Computed values

crystal	symmetry	case	method	average volume per atom [Å³/atom]	expt.
Ag1 K1 Na2 O2	I4mm	-	r2SCAN+D4	18.0	-
ReO3-type WO$_{3}$	-	+1.2% uniaxial strain parallel to [111]	r²SCAN	13.8	unstrained WO3 (P21/c): volume 13.22 Å³/atom (diffraction)
Cu4 Ni1	C2/m	biaxially strained by -1.5% in the (001) plane	EAM (force field)	11.5	-
Hf1 O6 Sr2 Zr1	P4/mmm	pressurized to 6 GPa	PET-OMat-S (machine-learned potential)	13.9	-
Hg3 Mg2 S5	Imm2	-	SevenNet-l3i5 (machine-learned potential)	25.5	-
Cu1 O4 Rh2	Fd$\bar{3}$m	pressurized to 9 GPa	MACE-MPA-0 (machine-learned potential)	10.8	Cu1 O4 Rh2 (I41/amd) at ambient pressure: volume 10.76 Å³/atom (295 K, diffraction)
Pt1 Rh1	R$\bar{3}$m	-	PET-MAD-S 1.6 (machine-learned potential)	14.6	-
As1 Ca1 Na1 O4	Pnma	biaxially strained by +1.5% in the (001) plane	PET-OMat-S (machine-learned potential)	15.2	unstrained As1 Ca1 Na1 O4 (Pnma): volume 14.32 Å³/atom (173 K, diffraction)
Hg1 Pb1 Pt10 Si2	Pmmm	-	PET-OMat-S (machine-learned potential)	16.6	-
Cd1 Te1	-	-3% uniaxial strain parallel to [111]	Stillinger-Weber (force field)	33.9	unstrained Cd1 Te1 (F-43m): volume 34.01 Å³/atom (diffraction)
C1 Ge1 Si2	P3m1	biaxially strained by -2% in the (10$\bar{1}$0) plane	GFN1-xTB (tight binding)	16.2	-
N3 Nb2 Zr1	Immm	biaxially strained by -2.4% in the (100) plane	PET-OMat-S (machine-learned potential)	11.1	-